crystal	space group	case	method	remark	enthalpy of formation [eV atom⁻¹]	lab value
monoclinic Al<sub>4</sub>Y<sub>3</sub>N<sub>7</sub>	C2/m, no. 12	-	PBE	doubtful: it includes the strain energy of another functional's geometry	-1.29	-
rhombohedral GaAl<sub>2</sub>InSe<sub>6</sub>	R3, no. 146	-	LDA	-	-0.63	-
orthorhombic CsB<sub>3</sub>C<sub>5</sub>	Amm2, no. 38	-	PBEsol	-	0.14	-
Ga3PAs2	P3m1	-	PBEsol	-	-0.34	-
tetragonal Ga<sub>3</sub>As<sub>2</sub>Sb	I-4m2, no. 119	-	revTPSS	doubtful: it includes the strain energy of another functional's geometry	-0.21	-
trigonal NbWS<sub>2</sub>Se<sub>2</sub>	P3m1, no. 156	-	LDA	doubtful: it includes the strain energy of another functional's geometry	-0.93	-
tetragonal InRuZrMg	P4mm, no. 99	-	PBEsol	-	-0.31	-
La5N4P	C2/m	-	PET-MAD-S 1.6 (machine-learned potential)	-	-1.60	-
hexagonal Nb<sub>2</sub>S<sub>3</sub>Se	P-6m2, no. 187	P-6m2 chemical order, 20% hetero-pairs	PBE+D3(BJ)	-	-1.08	-
rhombohedral Cd<sub>6</sub>S<sub>4</sub>TeSe	R3, no. 146	-	MACE-MPA-0 (machine-learned potential)	-	-0.60	-
tetragonal WTa	I4<sub>1</sub>/amd, no. 141	-	PET-OMat-S (machine-learned potential)	-	-0.06	-
tetragonal ZnLi<sub>3</sub>	I4/mmm, no. 139	-	PBEsol	-	-0.08	-
rhombohedral Al<sub>2</sub>MnB<sub>6</sub>	R-3m, no. 166	-	PBE	-	-0.11	-
trigonal WSiC<sub>2</sub>	P3m1, no. 156	-	PBE	doubtful: it includes the strain energy of another functional's geometry	0.19	-
tetragonal SnCd<sub>3</sub>Te<sub>4</sub>	P4/mmm, no. 123	-	PBEsol	doubtful: it includes the strain energy of another functional's geometry	-0.26	-
orthorhombic MoTiN<sub>2</sub>	Pmm2, no. 25	-	vdW-DF-cx	-	-1.51	-
Hf2SiMoN4	P4mm	-	PET-OMat-S (machine-learned potential)	-	-0.91	-
B2 AlPt	Pm-3m, no. 221	-	TPSS	-	-0.93	AlPt (P213): formation enthalpy -199.9 kJ/mol, or -1.036 eV/atom (quoted from the de Boer and Pretorius compilations)
GaAlNAs	P3m1	-	LAK	doubtful: it includes the strain energy of another functional's geometry	-0.39	-
trigonal Hg<sub>3</sub>MgS<sub>2</sub>Se<sub>2</sub>	P3m1, no. 156	-	PET-OMAD-S (machine-learned potential)	-	-0.44	-
tetragonal SnTiBa<sub>2</sub>O<sub>6</sub>	P4/mmm, no. 123	-	SCAN	doubtful: it includes the strain energy of another functional's geometry	-3.01	-
AlB3N2As2	Pmm2	-	PBEsol	doubtful: it includes the strain energy of another functional's geometry	0.09	-
rhombohedral In<sub>2</sub>CuCoLi<sub>4</sub>	R3m, no. 160	-	LDA	doubtful: it includes the strain energy of another functional's geometry	-0.13	-
Sc4GaN5	R-3m	-	PBE	-	-1.52	-
SnSi2CGe2	P3m1	-	rSCAN	doubtful: it includes the strain energy of another functional's geometry	0.38	-
orthorhombic MnBiF<sub>6</sub>	Cmme, no. 67	-	PBE+U	-	-2.64	-
orthorhombic InB<sub>3</sub>N<sub>4</sub>	Imm2, no. 44	-	PET-OMat-S+D3(BJ) (machine-learned potential)	-	-0.15	-
tetragonal Nb<sub>2</sub>PbSrO<sub>6</sub>	P4/mmm, no. 123	-	PBEsol	-	-2.54	-
tetragonal Li<sub>2</sub>IBr	P4/mmm, no. 123	-	RPBE	-	-1.34	-
YRu2P2	I4/mmm	-	PET-OMat-S (machine-learned potential)	-	-1.04	-
hexagonal BiInS<sub>2</sub>	P-6m2, no. 187	-	PET-OMAD-S (machine-learned potential)	-	-0.12	-
Hg2SeTe	P3m1	-	LDA	-	-0.15	-